Calculated properties

r²SCAN predicts that NiCu5 in Amm2 has a lattice constant a of 4.125 Å, a b of 2.518 Å and a unit cell dimension c of 12.99 Å. As measured, UPb2TeO8 (P21/c) has a = 5.742, b = 7.789, c = 7.928 Å (296 K, X-ray diffraction, on the paper's own axes). PBEsol predicts that UPb2TeO8 in P21/c, No. 14 has a lattice constant a of 5.739 Å, a b of 7.778 Å and a unit cell dimension c of 7.936 Å. r²SCAN predicts that Pt2CuZn in I4/mmm, No. 139 has a lattice constant a of 3.974 Å and a unit cell dimension c of 6.987 Å. r2SCAN+D3(BJ) predicts that HfSn3S2Se6 in Pm, No. 6 has a lattice constant a of 6.548 Å, a b of 3.767 Å and a unit cell dimension c of 12.38 Å. HSE06 gives Sb substituting for Se in chalcopyrite AgAlSe2 in I-42d (1 in 16) a lattice constant a of 6.034 Å, a unit cell dimension c of 11.06 Å, a ⟨d_NN⟩ (dopant site, 4-fold coordination) of 2.673 Å and a volume change per atom of 1.494 %. r²SCAN predicts that gallium at the lead position in Pb2Sn2S3Se in R-3m, No. 166 (1 in 8) has a lattice constant a of 4.180 Å, a unit cell dimension c of 41.08 Å, a ⟨d_NN⟩ (dopant site, 6-fold coordination) of 2.956 Å and a volume change per atom of -1.502 %. r²SCAN predicts that Sc2RhPd in P4/mmm, No. 123 has a lattice constant a of 3.225 Å and a unit cell dimension c of 6.612 Å. r²SCAN predicts that Ba2ZnSi3 in Fmmm, No. 69 has a lattice constant a of 8.355 Å, a b of 10.27 Å and a unit cell dimension c of 14.47 Å. r²SCAN gives aluminum at the tin position in Ag2MnSnS4 in I-4, No. 82 (1 in 4) a lattice constant a of 5.752 Å, a unit cell dimension c of 11.14 Å, a ⟨d_NN⟩ (dopant site, 4-fold coordination) of 2.263 Å and a volume change per atom of -2.356 %. r²SCAN predicts that RhCoCuAl3 in Amm2, No. 38 has a lattice constant a of 2.895 Å, a b of 4.152 Å, a unit cell dimension c of 12.50 Å, a ρ_calc of 6.772 g/cm3, a mean nearest-neighbour (NN) spacing of 2.495 Å and a minimum interatomic distance of 2.450 Å. r2SCAN+D3(BJ) gives Se in P212121 a lattice constant a of 6.384 Å, a b of 7.374 Å and a unit cell dimension c of 10.88 Å. r²SCAN gives Ge4RuP4 in P1, No. 1 a lattice constant a of 5.081 Å, a b of 5.782 Å and a unit cell dimension c of 6.340 Å. r²SCAN predicts that Ni5SiAs in P4/mmm, No. 123 has a lattice constant a of 3.585 Å and a unit cell dimension c of 6.303 Å. r²SCAN gives lead at the antimony position in half-Heusler ZrRhSb (12.5% Pb) a lattice constant a of 6.313 Å, a ⟨d_NN⟩ (dopant site, 4-fold coordination) of 2.786 Å and a volume change per atom of 0.710 %. r²SCAN gives Ir2Co2NiAl5 in P2/m, No. 10 a lattice constant a of 6.440 Å, a b of 2.896 Å, a unit cell dimension c of 6.597 Å, a ρ_calc of 9.397 g/cm3, a mean nearest-neighbour (NN) spacing of 2.491 Å and a cell angle beta (conventional cell) of 91.67 degrees. HSE06 predicts that arsenic at the magnesium position in magnesium acetylide (MgC2) in P42/mnm, No. 136 (1 in 16) has a lattice constant a of 3.953 Å, a unit cell dimension c of 4.938 Å and a volume change per atom of 1.060 %. PBEsol predicts that erbium at the tin position in stannite copper cadmium tin sulfide (1 in 4) has a lattice constant a of 5.517 Å, a unit cell dimension c of 10.97 Å, a ⟨d_NN⟩ (dopant site, 4-fold coordination) of 2.570 Å and a volume change per atom of 0.792 %. r²SCAN predicts that Se substituting for P (5-fold site) in La2Ir2Pt2P3 in I-4m2 (1 in 12) has a lattice constant a of 4.120 Å, a unit cell dimension c of 19.60 Å, a ⟨d_NN⟩ (dopant site, 5-fold coordination) of 2.655 Å and a volume change per atom of 0.917 %. r²SCAN predicts that oxygen at the nitrogen position (site 1 of 3) in Hf2Zr4CN5 in Pmmm, No. 47 (1 in 20) has a lattice constant a of 3.247 Å, a b of 4.583 Å, a unit cell dimension c of 9.748 Å, a ⟨d_NN⟩ (dopant site, 6-fold coordination) of 2.380 Å and a volume change per atom of 0.112 %. r²SCAN predicts that arsenic at the germanium position (site 2 of 3) in Ca2ZrPt3Ge4 in P-4m2, No. 115 (25% As) has a lattice constant a of 4.259 Å, a unit cell dimension c of 10.97 Å, a ⟨d_NN⟩ (dopant site, 4-fold coordination) of 2.512 Å and a volume change per atom of 1.121 %. r²SCAN predicts that Zn substituting for Ni in BaVNiAs2 in I-4m2 (1 in 5) has a lattice constant a of 4.033 Å, a unit cell dimension c of 13.27 Å, a ⟨d_NN⟩ (dopant site, 4-fold coordination) of 2.528 Å and a volume change per atom of 1.671 %. Experimentally, Sc2Ir6B (Fm-3m) has a = 7.965 Å (298 K). r²SCAN predicts that Sc2Ir6B in Fm-3m, No. 225 has a lattice constant a of 8.011 Å. r²SCAN gives a 2D sheet of ZrTiSe2Te2 a lattice constant a of 3.777 Å, a b of 6.600 Å and a vertical distance between the top and bottom atoms of 3.571 Å. rVV10 predicts that selenium at the sulfur position (site 4 of 8) in Ta2WSnS8 in P1, No. 1 (1 in 16) has a lattice constant a of 3.414 Å, a b of 6.008 Å, a unit cell dimension c of 12.63 Å, a ⟨d_NN⟩ (dopant site, 3-fold coordination) of 2.672 Å and a volume change per atom of 0.706 %. PBEsol predicts that HfZrTi2O8 in I-4, No. 82 has a lattice constant a of 4.937 Å, a unit cell dimension c of 10.37 Å, a ρ_calc of 6.485 g/cm3, a mean nearest-neighbour (NN) spacing of 1.894 Å and an average nearest-neighbor distance around Ti (CN = 4) of 1.847 Å. r²SCAN gives Au substituting for Cu in a sheet of Cu2SnCl6 (1 in 8) a lattice constant a of 6.441 Å, a vertical distance between the top and bottom atoms of 2.973 Å, a ⟨d_NN⟩ (dopant site, 3-fold coordination) of 2.444 Å and a change in the in-plane area per atom of 0.915 %. r²SCAN gives Sc6Ru5Co in Immm, No. 71 a lattice constant a of 4.497 Å, a b of 6.369 Å, a unit cell dimension c of 13.47 Å, a ρ_calc of 7.181 g/cm3, a mean nearest-neighbour (NN) spacing of 2.742 Å and a minimum interatomic distance of 2.728 Å. r²SCAN predicts that Si substituting for Zn in chalcopyrite ZnSnAs2 in I-42d (1 in 10) has a lattice constant a of 5.882 Å, a unit cell dimension c of 11.83 Å, a ⟨d_NN⟩ (dopant site, 4-fold coordination) of 2.405 Å and a volume change per atom of 1.243 %. r²SCAN predicts that phosphorus at the germanium position (site 4 of 8) in Ge11Si in C2, No. 5 (1 in 33) has a lattice constant a of 5.661 Å, a b of 16.96 Å, a unit cell dimension c of 5.659 Å, a ⟨d_NN⟩ (dopant site, 4-fold coordination) of 2.425 Å and a volume change per atom of 0.419 %. r²SCAN predicts that TaNbWRu in F-43m has a lattice constant a of 6.383 Å, a ρ_calc of 14.27 g/cm3, a mean nearest-neighbour (NN) spacing of 2.764 Å and a minimum interatomic distance of 2.764 Å. r²SCAN gives K2NaCrH6 in Fm-3m, No. 225 a lattice constant a of 8.093 Å. r²SCAN gives Hf4BN2 in Cmcm a lattice constant a of 3.273 Å, a b of 10.56 Å and a unit cell dimension c of 11.02 Å.